Simulation summary

LaGa2 (space group P6/mmm), -1% uniaxial strain along [1-100]; DFT (r2SCAN); average volume per atom: 23.8 Å³ per atom [lab value: unstrained LaGa2 (P6/mmm): volume = 23.71 Å³/atom (diffraction)]